Computed values

| formula | symmetry | case | theory | remark | result | experimental value |
|---|---|---|---|---|---|---|
| CdCu3O4 | P3m1 | - | PET-OMat-S (machine-learned potential) | - | Voigt–Reuss–Hill shear modulus 12.28 GPa; polycrystalline Young's modulus (Hill) 35.58 GPa; stiffness matrix element C11 133.0 GPa; stiffness matrix element C12 101.7 GPa; stiffness matrix element C13 99.64 GPa; stiffness matrix element C33 190.8 GPa | - |
| beta-indium(II) selenide | - | -4.5% biaxial strain in the (0001) plane, other dimensions held | HSE06@PBE | - | computed energy band gap 1.7 eV | unstrained InSe (P63/mmc): band gap 1.34 eV (single crystal, 17 K, optical absorption edge) |
| D022 TiAl3 | I4/mmm | - | LDA | - | density of electronic states g(E) within roughly 0.2 eV on either side of the Fermi level 0.429 states/eV per atom; Fermi velocity averaged over the Fermi surface 4.617 10⁵ m/s | - |
| InAl2BP4 | No. 156 | +1.5% uniaxial strain along [0001], other dimensions held | PBEsol | without LO-TO splitting | ω_max(Γ) 660 cm⁻¹ | - |
| cesium tetrabromopalladate | No. 123 | - | PBEsol | - | E_f -1.3 eV per atom | - |
| VSSe | P-6m2 | -2% biaxial strain in the (0001) plane | PBE | - | total magnetic moment per atom 0.2 μB per atom | - |
| In3GaP4 | Pmmm | at 3 GPa | PBE | doubtful | density of electronic states g(E) within roughly 0.2 eV on either side of the Fermi level 0.369 states/eV per atom | - |
| HfGeO4 | Pmmn | - | MACE-MPA-0 (machine-learned potential) | doubtful: it relaxed to a cell whose proportions differ from the given one's by over 8% | softest optical mode frequency at q = 0 (negative if unstable) -113.5 cm⁻¹ | - |
| 1T-nickel ditelluride | No. 164 | -2% uniaxial strain along [0001] | LDA | - | volume per atom 21 Å^3/atom | unstrained NiTe2 (P-3m1): volume 22.94 Å³/atom (diffraction) |
| ZrSi3O8 | P2/m | - | PBE | - | hole conductivity effective mass (directional harmonic mean) 1.786 m_e; Voigt–Reuss–Hill shear modulus 152.3 GPa; polycrystalline Young's modulus (Hill) 379.1 GPa; VRH Poisson's ratio 0.245; longitudinal sound speed in the polycrystalline material 9.951 km s⁻¹ | - |
| TiAg3 | No. 221 | - | LDA | - | total magnetic moment per atom 0.5 μB per atom | - |
| ordered Sn0.25Ge0.75 | No. 187 | -1% biaxial strain in the (0001) plane | PBEsol | - | E(ε) − E(0) 2.458 meV atom⁻¹; mean in-plane normal stress in the tension-positive convention -1.463 GPa | - |
| ordered Sn0.25Si0.75 | No. 160 | - | PBEsol | - | density ρ 3.613 g/cm³; average nearest-neighbor distance 2.410 Å; a 4.033 Å; cell length c 19.86 Å; average distance from the Sn site to its 4 nearest neighbors 2.543 Å | - |
| ordered Cs1.5Rb0.5LiInCl6 | No. 160 | - | PBEsol | - | volume per atom 27 Å^3/atom | - |
| ordered Ge0.5Si2.5N4 | No. 166 | +1.5% biaxial strain in the (0001) plane | LDA | - | computed direct band gap 2.115 eV | - |
| ZrTi3Si4 | Pm | - | PBE | - | volume per atom 16 Å^3/atom | - |
| In2Ge2O7 | Fd-3m | at 2 GPa | HSE06@PBE | - | computed direct band gap 3.137 eV | In2Ge2O7 (C2/m) at ambient pressure: band gap 4.43 eV |
| Mn3Ag2Cu5 | No. 123 | +1.6% biaxial strain in the (001) plane, other dimensions held | LDA | - | computed energy band gap 0.0 eV | - |
| LaYAl2O6 | No. 155 | +1.2% uniaxial strain along [11-20] | vdW-DF-cx | doubtful: the cells may differ in a second way, such as a distortion that only some of them made, so their differences needn't come from the stated change | hole conductivity effective mass (directional harmonic mean) 1.056 m_e | - |
| WTi4C5 | R-3m | +3% biaxial strain in the (10-10) plane | r²SCAN+rVV10 | - | computed energy band gap 0.0 eV | - |
| Hf13Cr6Fe7 | R-3m | - | PBE | - | maximum spin magnetic moment on a single atom 1.560 μB | - |
| Sr3Hf2TiO9 | No. 164 | - | PBEsol | - | E_f -3.4 eV per atom | - |
| ferroelectric orthorhombic zirconium oxide | - | +2% biaxial strain in the (100) plane | PBEsol | - | computed direct band gap 3.808 eV | unstrained ZrO2 (monoclinic, P21/c): smallest direct gap 5.3 eV (electron energy loss spectroscopy) |
| zincblende gallium(III) arsenide | - | -1% uniaxial strain along [111] | GFN1-xTB (tight binding) | - | softest optical mode frequency at q = 0 (negative if unstable) 213.6 cm⁻¹ | - |
| InVC2 | No. 156 | P3m1 order with 10% unlike pairs | PBE+SOC | doubtful: a label or description may not fit the structure that was computed | density of electronic states g(E) within roughly 0.4 eV on either side of the Fermi level 0.560 states/eV per atom | - |
| tetragonal caesium lead iodide | - | -3% biaxial strain in the (001) plane | PET-MAD-S 1.6 (machine-learned potential) | - | volume per atom 47 Å^3/atom | unstrained CsPbI3 (Pnma): volume 47.46 Å³/atom (295 K, diffraction) |
| ordered MgSn0.5Ge0.5O3 | No. 146 | +1.6% uniaxial strain along [1-100] | PBE | - | computed direct band gap 3.304 eV | - |
| FeAs2O6 | No. 53 | - | PBE+U | - | volume per atom 18 Å^3/atom | - |
| ordered Mg0.75Hg0.25O | No. 65 | -1.5% biaxial strain in the (100) plane | PBE | - | a 6.445 Å; b 8.769 Å; cell length c 3.091 Å; density ρ 6.416 g/cm³; average nearest-neighbor distance 2.139 Å; shortest O nearest-neighbour distance 2.077 Å | - |
| VPtSe4 | C2/m | -0.8% biaxial strain in the (100) plane | PBE+D3(BJ) | - | total magnetic moment per atom 0.2 μB per atom | - |
| Zr5CN4 | No. 12 | +1.6% biaxial strain in the (100) plane | r²SCAN | - | volume per atom 13 Å^3/atom | - |
| BaTi2HfO6 | No. 123 | - | PBEsol | - | a 3.903 Å; cell length c 7.652 Å; density ρ 7.229 g/cm³; average nearest-neighbor distance 2.063 Å | - |